Rb4FeCrO8 in Cm by r²SCAN, calibrated -> isomer shift of ⁵⁷Fe -1.01 mm/s
Be2 Ge1 P4 Sn1 in P222<sub>1</sub> by DFT-r2SCAN -> shear modulus 61 GPa, Young's modulus 148 GPa
TcRu intermetallic in Pmma, spin-orbit: if heavy by DFT-r2SCAN -> logarithmic mean energy of the phonons that couple 21.9 meV, London penetration depth without defects in r2SCAN, with any correction for spin-orbit coupling 33 nm, coherence length without defects in r2SCAN, with any correction for spin-orbit coupling 89 nm, spread of the superconducting gap over the Fermi surface in r2SCAN, with any correction for spin-orbit coupling 51 %, product of λ and the phonons' mean square energy in r2SCAN, with any correction for spin-orbit coupling 346 meV²
ZrNb2C3 in P-3m1 by PBEsol with the coupling to phonons -> Sommerfeld coefficient γ 6.24 mJ/(mol K²)
Mg<sub>3</sub>Ta<sub>3</sub>W<sub>2</sub>Au<sub>4</sub> intermetallic in P4mm by DFT-r2SCAN -> calculated band gap 0.00 eV
yttrium indium carbide Y<sub>3</sub>InC<sub>2</sub> in Cmcm by DFT-r2SCAN -> volume 21.9 Å³ per atom
cadmium vanadium oxide CdVO<sub>3</sub> in Pnma by HSE06, on the structure from r²SCAN+U, of the electrons alone, at long wavelengths -> birefringence 0.033, refractive index 2.007
RuGa<sub>2</sub>Al intermetallic in P4<sub>2</sub>/mnm, (111)-oriented surface by DFT-r2SCAN -> surface energy 1.45 J/m²
calcium lanthanum indium oxide CaLaInO<sub>2</sub> in I4mm by r²SCAN, for the best-conducting or the mean polarisation -> energy of the lowest plasmon for the best-conducting or the mean polarisation 2.23 eV
O6 Po1 Ti2 in P-1 by DFT-HSE06 -> calculated least direct gap 3.98 eV, calculated band gap with spin-orbit coupling 3.27 eV, density 5.99 g/cm³, energy above competing phases -9 meV/atom
ScTi<sub>2</sub>Ru<sub>3</sub> intermetallic in P-3m1, (01-12)-oriented surface by DFT-r2SCAN -> work function 4.25 eV
YInSn2 in P4/mmm, (221) surface by DFT-PBEsol -> surface energy 0.72 J/m²
C4 Cd1 N8 Zn3 in C2 by an optimally tuned hybrid (PBE-based) -> tuned share of exact exchange at short range 29.4 %, spread of the Wannier function that it's tuned on 1.22 Å²
NbSe in R-3m by DFT-r2SCAN -> formation energy -0.36 eV per atom
Cu2B2Se3S in Pmn21 by HSEsol -> magnetic moment 0.00 μB per atom
lead lutetium oxide Pb<sub>4</sub>Lu<sub>2</sub>O<sub>7</sub> in Aem2, no spin by DFT-r2SCAN -> volume 19.2 Å³ per atom
2H-CuAlO<sub>2</sub>, temperature: 300, grain: 20 by Boltzmann equation in r²SCAN+U -> mean lattice thermal conductivity at 300 K by the Boltzmann equation in r2SCAN+U 62.51 W/(m K), lattice thermal conductivity in its worst direction at 300 K by the Boltzmann equation in r2SCAN+U 55.41 W/(m K), ratio of the best direction's lattice thermal conductivity to the worst's at 300 K by the Boltzmann equation in r2SCAN+U 1.38, mean width of the phonons, as a share of their frequency, at 300 K by the Boltzmann equation in r2SCAN+U 1.96 %, share of the lattice thermal conductivity that is tunnelling between modes at 300 K by the Boltzmann equation in r2SCAN+U 0.44 %, mean lattice thermal conductivity in r2SCAN+U at 300 K in grains of 20 nm 16.4 W/(m K); vs expt.: CuAlO2 (delafossite, R-3m): thermal conductivity 3.5 W/(m K) (298 K, bulk material)
AlWO3 in R3c by r²SCAN+U -> density 8.32 g/cm³, energy above competing phases 250 meV/atom
barium gold indium oxide Ba<sub>6</sub>AuIn<sub>7</sub>O<sub>16</sub> in I-42d by DFT-r2SCAN -> density 5.27 g/cm³, energy above competing phases 91 meV/atom, cohesive energy 4.69 eV/atom
mercury zinc beryllium selenide HgZn<sub>2</sub>BeSe<sub>4</sub> in I-42m by r²SCAN+rVV10 -> volume 22.3 Å³ per atom
PbSnS2 in P21/c by r²SCAN+rVV10 -> volume 25.3 Å³ per atom
Ca2LaGeN in P4/mbm, (100) surface by DFT-r2SCAN -> surface energy 0.82 J/m²
TaW<sub>4</sub>Ru intermetallic in P4mm by revTPSS -> density 18.01 g/cm³, states at Fermi level 0.58 per eV per atom
magnesium zinc sulfide MgZnS<sub>2</sub> in P-4m2, temperature: 300, grain: 20 by Boltzmann equation in r²SCAN -> mean lattice thermal conductivity at 300 K by the Boltzmann equation in r2SCAN 17.57 W/(m K), lattice thermal conductivity in its worst direction at 300 K by the Boltzmann equation in r2SCAN 15.05 W/(m K), ratio of the best direction's lattice thermal conductivity to the worst's at 300 K by the Boltzmann equation in r2SCAN 1.25, mean width of the phonons, as a share of their frequency, at 300 K by the Boltzmann equation in r2SCAN 0.96 %, share of the lattice thermal conductivity that is tunnelling between modes at 300 K by the Boltzmann equation in r2SCAN 0.52 %, mean lattice thermal conductivity in r2SCAN at 300 K in grains of 20 nm 4.6 W/(m K)
T′-La<sub>2</sub>CuO<sub>4</sub> in I4/mmm by r²SCAN+U -> magnetic moment 0.00 μB per atom
SrTiO3 in R3c, (11-20) surface by DFT-r2SCAN -> ionization energy 6.51 eV; vs expt.: SrTiO3 (cubic perovskite, Pm-3m): ionisation energy 7.5 eV ((001) face, photoelectron spectroscopy)
NbMn2P12 in C2/c by DFT-r2SCAN -> volume 14.9 Å³ per atom
magnesium beryllium phosphide Mg<sub>2</sub>BeP<sub>2</sub> in P3m1 by G₀W₀@r²SCAN -> calculated band gap by G0W0 to which the spectrum is moved 1.79 eV, calculated band gap by G0W0 1.79 eV
lithium bismuth oxide Li<sub>2</sub>Bi<sub>2</sub>O<sub>5</sub> in C2/m by DFT-r2SCAN -> bulk modulus 88 GPa
gallium aluminum oxide Ga<sub>5</sub>Al<sub>7</sub>O<sub>17</sub> in Cm by DFT-r2SCAN -> formation energy -2.73 eV per atom
radium barium iridium telluride Ra<sub>6</sub>BaIr<sub>2</sub>Te<sub>2</sub> in P-3m1 by r²SCAN+rVV10 -> formation energy -0.68 eV per atom
Re2Al in I4/mmm by DFT-r2SCAN -> shear modulus 154 GPa, Young's modulus 389 GPa